PBE predicts that WMn (space group Pm-3m, #221) (remark: doubtful) has a longitudinal wave velocity of the polycrystalline aggregate of 5.074 km/s, an aggregate shear-wave velocity V_S of 2.124 km/s and a Debye temperature from elastic constants of 300.8 K. PET-OMat-S (machine-learned potential) gives CrN (space group P6_3/mmc, #194) (remark: without LO-TO splitting) a highest optical phonon frequency at Γ of 646 1/cm. Experimentally, CrN (Fm-3m) has a highest zone-centre phonon of 403 cm⁻¹ (film, 300 K, far-infrared ellipsometry). r2SCAN+D3(BJ) predicts that AgCuIn4 (space group I422, #97) (+2% uniaxial deformation along [001]) has a volume of 20.6 Å3/atom. MACE-MPA-0 (machine-learned potential) gives Bi2Ti2O7 (space group Fd-3m, #227) a ΔH_f of -2.37 eV per atom. PBEsol predicts that gamma-Si3N4 (space group Fd-3m) has a static relative permittivity of 12.5. When Si3N4 (phase not stated) is measured, the static permittivity is 7 (microwave). PBE+D3(BJ) gives TaMo3S8 (space group P-6m2) (+1.5% biaxial strain in the (0001) plane) a volume of 18.1 Å3/atom. r2SCAN+rVV10 predicts that NaMgAs (space group P4/nmm, #129) (-0.75% (001) biaxial strain) has a strain energy of -0.904 meV atom⁻¹ and a half-trace of the in-plane stress tensor (compression negative) of -0.415 GPa. PBE gives a sheet of ZrS2 an electron affinity of 5.26 eV. LDA gives TiGe (space group P6_3/mmc, #194) (remark: without LO-TO splitting) a highest optical phonon frequency at Γ of 340 1/cm. PBEsol gives tetra-auricupride (AuCu) a volume of 14.2 Å3/atom. When it is measured, the volume is 14.39 Å³/atom (diffraction). PBEsol predicts that ReMoO6 (space group P4mm, #99) (uniaxial [100] strain of +3%, laterally clamped) has a mean NN distance of 1.863 Å, a min. O–1NN distance of 1.815 Å and a longest O bond length in the first coordination shell of 1.987 Å. MACE-MPA-0 (machine-learned potential) predicts that Pt10AuAlP2 (space group Pmmm) has a bulk modulus B of 217 GPa. PBE gives PbSi2C3 (space group P3m1, #156) a ΔH_f of 0.57 eV per atom. PBEsol predicts that Ta2O5 (space group C2/m, #12) (+0.8% uniaxial deformation along [010]) has a lattice constant a of 8.486 Å, a b lattice parameter of 6.779 Å, a c-axis length of 5.694 Å, a crystallographic density D_x of 5.901 g/cm³, a mean NN distance of 1.877 Å and a min. O–1NN distance of 1.855 Å. In experiments on unstrained Ta2O5 (rhombic), the density is 8.2 g/cm³. CHGNet 0.3.0+D3(BJ) (machine-learned potential) gives ZrSnSSe3 (space group P3m1, #156) (+2% (0001) biaxial strain) a volume of 24.2 Å3/atom. MACE-MPA-0+D3(BJ) (machine-learned potential) gives RbInZr2O6 (space group I-42m, #121) (under 4 GPa) a volume of 13.4 Å3/atom.